DFT results

With GGA-PBEsol, we obtain for SnPbSr2O6 (P4/mmm) (at 2.5 GPa) a unit cell dimension a of 5.831 Å, a c-axis length of 4.123 Å, a density of 7.072 g/cm³, an average nearest-neighbor distance of 2.210 Å and an average Pb-site bond length (6 nearest neighbors) of 2.092 Å.
Calculations on Ga3InN4 (P-4m2) (+2.4% biaxial strain in the (001) plane, other dimensions held) with GFN1-xTB (tight binding) yield a minimum optical phonon frequency ω_min at the Γ point (imaginary modes negative) of 79.93 1/cm.
With PBE+D3(BJ), we obtain for In2SeS (R3m) (+2.25% shear strain between [1-100] and [0001]) (remark: without LO-TO splitting) a highest-frequency Γ mode without LO–TO splitting of 261 1/cm.
Calculations on AlFe2W (Fm-3m) with GGA-PBEsol (remark: not the ground state) yield a density of states N(E) averaged over approximately E_F ± 0.2 eV of 0.798 states/eV per atom, a Fermi velocity averaged over the Fermi surface of 1.900 10⁵ m/s, a spin polarization P close to the Fermi level of 85.80 % and a highest spin magnetic moment among all atomic sites of 0.512 Bohr magnetons.
With CHGNet 0.3.0 (machine-learned potential), we obtain for Al5W (P6_322) an atomic volume of 16 A^3/atom.
Calculations on VBaS3 (P6_3/mmc) (+1.5% shear strain between [0001] and [1-100]) with optB88-vdW yield a density of states N(E) averaged over approximately E_F ± 0.2 eV of 0.709 states/eV per atom, a spin polarization P close to the Fermi level of 81.30 % and a highest spin magnetic moment among all atomic sites of 0.753 Bohr magnetons.
Calculations on zinc-blende VN (F-43m) with DFT-LDA yield an E_form of -1.2 eV atom⁻¹. As measured, VN (B1, Fm-3m) has a formation enthalpy of -217.3 kJ/mol.
With GGA-PBEsol, we obtain for β-AlLi an atomic volume of 16 A^3/atom.
With SCAN, we obtain for B1 ZrN an atomic volume of 12 A^3/atom. In the lab, ZrN (Fm-3m) shows a volume of 11.99 Å³/atom (diffraction).
Calculations on HfTi3Ge2Si6 (P2) (+1.5% biaxial strain in the (001) plane, other dimensions held) with GGA-PBE yield an average nearest-neighbor distance of 2.610 Å, a minimum first-shell distance around Si of 2.585 Å and a longest Si–X distance (X = first-shell neighbor) of 3.373 Å.
With PBE+U, we obtain for LaV2F11 (I4/mcm) an E_form of -3.4 eV atom⁻¹.
Calculations on Cd6Au4Rb (P-6m2) with r²SCAN yield an E_form of -0.2 eV atom⁻¹.
Calculations on ZrSn2HfO8 (I-4) with rSCAN (remark: doubtful: it includes the strain energy of another functional's geometry) yield an E_form of -2.8 eV atom⁻¹.
Calculations on NiFe3Si8 (Pmmm) with MACE-MPA-0 (machine-learned potential) yield an atomic volume of 13 A^3/atom.
With GW (G0W0 from PBE), we obtain for wurtzite BN (+2% uniaxial strain along [1-100], other dimensions held) a calculated band-gap energy of 6.7 eV. Experiment gives unstrained BN (hexagonal, P63/mmc) a band gap of 6.4 eV (approximate).
With SevenNet-l3i5 (machine-learned potential), we obtain for ZrNbC (P3m1) an atomic volume of 16 A^3/atom.
With MACE-MPA-0 (machine-learned potential), we obtain for LaPt3B (P6/mmm) (+1.6% biaxial strain in the (0001) plane) a strain-induced change in total energy of 7.138 meV atom⁻¹ and a mean in-plane normal stress in the tension-positive convention of 3.951 GPa.
With SevenNet-l3i5 (machine-learned potential), we obtain for In4AsSb3 (P-4m2) an atomic volume of 35 A^3/atom.
With GW (G0W0 from PBE), we obtain for Ti2SrBaO6 (P4/mmm) (+1% uniaxial strain along [001]) a calculated band-gap energy of 3.2 eV. As measured, Ba0.5Sr0.5TiO3 (alloy, Pm-3m) has an optical gap of 3.05 eV (film, spin-coated at 5500 rpm on Si, annealed at 850 C, Tauc plot from reflectance).
Calculations on NbTi3ZrN5 (I4mm) (+3% biaxial strain in the (001) plane) with r²SCAN yield an atomic volume of 11 A^3/atom.
Calculations on CrMgNa2F7 weberite with PBE+U yield an E_form of -3.3 eV atom⁻¹.
With GGA-PBE, we obtain for In4P3N (P-43m) (-1.6% biaxial strain in the (001) plane) an atomic volume of 23 A^3/atom.
With r²SCAN, we obtain for CrWSe4 (P-6m2) (+4.5% shear strain between [1-100] and [0001]) a calculated lowest direct bandgap of 0.489 eV.
With PET-OMAD-S+D3(BJ) (machine-learned potential), we obtain for α-Zn3P2 (P42/nmc) (+2% biaxial strain in the (100) plane, other dimensions held) a strain-induced change in total energy of 7.943 meV atom⁻¹ and a mean in-plane normal stress in the tension-positive convention of 3.531 GPa.
With GGA-PBEsol, we obtain for LiGaO2 (Imma) a relative energy E_rel (reference: R-3m ordering) of 96.37 meV atom⁻¹.
With Tersoff (force field), we obtain for Ge5Si3 (P3m1) (-0.8% uniaxial strain along [11-20]) a strain-induced change in total energy of 0.620 meV atom⁻¹ and a uniaxial normal stress (compression negative) of -1.146 GPa.
Calculations on Ge2Si (C2/m) (at 4 GPa) with GGA-PBE (remark: without LO-TO splitting) yield a highest-frequency Γ mode without LO–TO splitting of 479 1/cm.
With GGA-PBE, we obtain for rock-salt GaN (Fm-3m) an atomic volume of 10 A^3/atom. Measurements on GaN (P63mc) find a volume of 11.52 Å³/atom (diffraction).
With DFT-LDA, we obtain for SnSeTe (P3m1) (on the lattice of PtSeTe) a density of states N(E) averaged over approximately E_F ± 0.2 eV of 0.366 states/eV per atom.
With rev-vdW-DF2, we obtain for WTa4N4Cl4 (P3m1) (at 2 GPa) a calculated band-gap energy of 0.0 eV.
Calculations on FeLiP2O7 (P2_1) (+1.5% biaxial strain in the (001) plane) with GGA-PBEsol yield a net magnetization of 0.5 μ_B/atom.
Calculations on MoTe4Br (P-1) (at 2 GPa) with DFT-LDA (remark: doubtful) yield a reciprocal of the direction-averaged inverse hole effective mass of 0.621 m_e.